First-principles data

thortveitite-type Mn$_2$P$_2$O$_7$ [C2/m] by r2SCAN0 → m$_{spin}$(Mn) 4.29 μ_B
L21 Pd$_2$MnSn by BLYP → m$_{spin}$(Mn) 3.99 μ_B; vs measured: ordered moment = 4.23 μB (for Mn, magnetic and neutron diffraction study)